DFT results

## NiAu14Sn [Amm2, No. 38]
DFT-r2SCAN results
V/N: 17.4 Å³/atom

## MnCoP2 [Pmn21, No. 31]
DFT-r2SCAN results
V/N: 11.7 Å³/atom

## Pt2AuTe3 [P-3m1, No. 164]
DFT-r2SCAN results
V/N: 23.7 Å³/atom

## RuIr4Ga5 [P4/mmm, No. 123]
DFT-r2SCAN results
V/N: 13.7 Å³/atom

## Sr6ZnRu2O12 [C2/m, No. 12]
DFT-r2SCAN results
V/N: 13.8 Å³/atom

## SrSn(SO4)2 [P-3, No. 147]
DFT-r2SCAN results
V/N: 15.5 Å³/atom

## C6H6B2O4F2 [P-1, No. 2]
r²SCAN+rVV10 results
V/N: 8.8 Å³/atom
experimental value: volume 9.34 Å³/atom (100 K, diffraction)

## Ni2Zn3 [R-3m, No. 166]
DFT-r2SCAN results
V/N: 12.0 Å³/atom

## CsKNaH3 [P21/m, No. 11]
DFT-r2SCAN results
V/N: 22.2 Å³/atom

## Ca3GaAs3 [Cmce, No. 64]
r²SCAN+rVV10 results
V/N: 24.9 Å³/atom

## titanium(I) fluoride [P3m1, No. 156]
r²SCAN+U+rVV10 results
V/N: 13.6 Å³/atom

## CoRuAlGe [F-43m, No. 216]
DFT-r2SCAN results
V/N: 12.5 Å³/atom

## MgTa2Pt9 [P4/mmm, No. 123]
DFT-r2SCAN results
V/N: 15.5 Å³/atom

## FePt2Au [R-3m, No. 166]
DFT-r2SCAN results
V/N: 15.3 Å³/atom

## CmSiBO5 [P31, No. 144]
DFT-r2SCAN results
V/N: 11.1 Å³/atom

## La2Pd3Al [P63/mmc, No. 194]
DFT-r2SCAN results
V/N: 20.2 Å³/atom